First-principles data

Formula, Space group, Case, Functional, Remark, Result, lab value
Li2Be2GeS, P4mm, "neutral Be-on-Ge antisite, 24-atom cell", PBE, "doubtful: the moment doesn't fit the electron count, so bands are partly filled on this k-mesh", net spin magnetic moment per cell 0.667 μB; largest atomic spin magnetic moment 0.046 μB, -
Ba4Nb2O9 (barium niobium oxide), P63/m, "Hf-for-Nb substitution, on 1 of 4 sublattice sites", LDA, -, net spin magnetic moment per cell 1 μB; largest atomic spin magnetic moment 0.134 μB, -
WTiO4 (tungsten titanium oxide), Pnc2, "neutral Ti antisite on the W site, simulation box of 24 atoms", PBEsol, -, average nearest-neighbor outward relaxation at the defect site 0.011 Å; maximum host-atom displacement Δr_max 0.193 Å, -
BaSrZr2O6 (barium strontium zirconium oxide), P4/mmm, -, LDA, -, cell volume per atom 14 Å³/atom, -
pyrite palladium diselenide, -, "(110) facet, 9.0 Å thick film", optB88-vdW, -, E_vac − EF 5.1 eV, "PdSe2 (puckered pentagonal layered, Pbca): work function = 4.88 eV (film, 20 layers, Kelvin probe force microscopy)"
TiSiO4, Pmc21, "(010) surface, 15.3 Å film", LDA, -, electron affinity (EA) 3.6 eV, -
CuPN2, I-42d, "(110) surface, 4.6 Å film", r2SCAN, -, surface energy 1.7 J/m2, -
Al5PAs2Sb2, Cm, "neutral As antisite on the Al site (next to 3 As and 1 Sb), 30-atom simulation cell, with respect to the elemental phases", PBE, -, ΔEf 1.9 eV, -
RbNaH2O2, Pm, "neutral O monovacancy (5-fold site), biaxially strained by +1% in the (001) plane (ordered-cell indices), supercell of 36 atoms", HSE06@PBE, -, calculated largest spacing between adjacent energy levels near the Fermi level 3.961 eV; calculated HOMO-LUMO gap 3.961 eV, -
HfSnGe2Si2N8, P1, -, PET-OMAD-S (machine-learned potential), -, cell volume per atom 12 Å³/atom, -
BiSb3TeSe5, -, free-standing 2D crystal, PBEsol+D3(BJ), doubtful: it includes the strain energy of another functional's geometry, ΔE_mix vs. isostructural 2D BiSb3Te6 and 2D BiSb3Se6 21.30 meV atom⁻¹, -
rock-salt magnesium sulfide, -, "neutral S monovacancy, supercell of 32 atoms, under magnesium-rich conditions", SevenNet-0 (machine-learned potential), -, ΔEf 0.8 eV, -